DFT results

Calculations on orthorhombic Ti₂W₅ [#69] with PET-OMAD-S (machine-learned potential) (remark: without LO-TO splitting) yield a maximum zone-center phonon frequency (no LO-TO splitting) of 243 1/cm.
Calculations on tetragonal N₂NbTi [#141] with AM05 yield a mean density of states in a window of roughly ±0.2 eV centred on E_F of 0.466 states/eV per atom.
Experimentally, unstrained Bi2Se2Te (skippenite, R-3m) has a = 4.183, c = 29.12 Å and a density of 7.94 g/cm³ (calculated from X-ray cell). With PBE+D3(BJ), we obtain for skippenite (Bi₂Se₂Te) (+1.6% [112̄0] uniaxial strain) a unit cell dimension c of 28.70 angstrom, a mass density of 7.799 g/cm3, an average distance from each atom to its closest neighbor of 2.944 angstrom, a minimum distance from Bi to its nearest neighbors of 2.874 angstrom and a first-shell Bi bond distance (max.) of 3.227 angstrom.
Calculations on tetragonal BiNbSi [#129] with PET-OMat-S (machine-learned potential) yield a lowest zone-centre optic mode frequency (negative when imaginary) of 86.18 1/cm.
Calculations on tetragonal B₈EuNi₂Tb [#139] with PBE+U yield a heat of formation of -0.48 eV/atom.
With PBEsol, we obtain for GaBAsSb [P3m1] (remark: without LO-TO splitting) a maximum zone-center phonon frequency (no LO-TO splitting) of 713 1/cm.
Calculations on wurtzite HgS [P63mc] (-1.2% uniaxial strain along [11-20]) with PBE yield a strain-induced change in total energy of 0.520 meV/atom and a uniaxial normal stress (compression negative) of -0.510 GPa.
Calculations on monoclinic Al₂GaP₃ [#9] (+1.2% isotropic strain within the (010) plane) with LDA yield a harmonic average of the effective mass of holes over crystal directions of 0.284 m0.
With WC, we obtain for orthorhombic ferrous disulfide (-1.5% isotropic strain within the (001) plane) (remark: doubtful) a harmonic average of the effective mass of holes over crystal directions of 0.853 m0.
With SevenNet-l3i5 (machine-learned potential), we obtain for trigonal Cd₆S₃Se₂Te [#156] (+0.75% isotropic strain within the (0001) plane) a strain-induced change in total energy of 0.747 meV/atom and a mean biaxial stress (tension positive) of 0.551 GPa.
Calculations on PbTiCl6 [R3] with vdW-DF2 yield a volume per atom of 27.9 Å^3/atom.
With PBEsol, we obtain for orthorhombic NiPtS₂ [#47] (+3% isotropic strain within the (001) plane) a volume per atom of 17.3 Å^3/atom.
Calculations on PbCdSSe [P3m1] (-1% uniaxial strain along [11-20]) with SCAN yield a harmonic average of the effective mass of holes over crystal directions of 0.510 m0.
With CHGNet 0.3.0 (machine-learned potential), we obtain for fluorite-type strontium dichloride (-2% isotropic strain within the (001) plane) a strain-induced change in total energy of 4.886 meV/atom and a mean biaxial stress (tension positive) of -1.386 GPa.
With HSE06, we obtain for cubic RuTeTi [#216] (in the unit cell of TiFeTe) a computed E_g (direct) of 2.522 eV.
With MACE-MPA-0 (machine-learned potential), we obtain for monoclinic Ge₃N₈Si₃ [#5] (+0.8% [001] uniaxial strain) a strain-induced change in total energy of 0.419 meV/atom and a uniaxial normal stress (compression negative) of 1.578 GPa.
With MACE-MPA-0+D3(BJ) (machine-learned potential), we obtain for BiSb3SeTe5 [Cm] (+2.4% biaxial strain in the (100) plane) a volume per atom of 31.7 Å^3/atom.
With PBE, we obtain for monoclinic Li2ZrO3 [C2/c] a volume per atom of 10.4 Å^3/atom.
With PBEsol, we obtain for monoclinic CdMg₃O₆Zn₂ [#8] (+1.2% isotropic strain within the (001) plane) a volume per atom of 12.6 Å^3/atom.
Calculations on trigonal As₃In₆P₂Sb [#157] (-3% [0001] uniaxial strain) with r2SCAN yield a strain-induced change in total energy of 8.489 meV/atom and a uniaxial normal stress (compression negative) of -3.165 GPa.
As measured, unstrained HfO2 (monoclinic, P21/c) has a smallest direct gap of 5.61 eV (powder, 300 K, diffuse reflectance). Calculations on rutile hafnium(IV) oxide [#136] ((001) in-plane biaxial strain of +3%, no out-of-plane cell relaxation) with PBEsol yield a computed E_g (direct) of 3.651 eV.
With SevenNet-0 (machine-learned potential), we obtain for Ag3AsO3 [R3c] (-2% biaxial strain in the (0001) plane) a volume per atom of 14.2 Å^3/atom.
Calculations on WMo2 [Fmmm] (+1% biaxial strain in the (100) plane) with EAM (force field) yield a volume per atom of 16.0 Å^3/atom.
Calculations on monoclinic Cd₈S₃Se₅ [#12] with PBE yield a heat of formation of -0.49 eV/atom.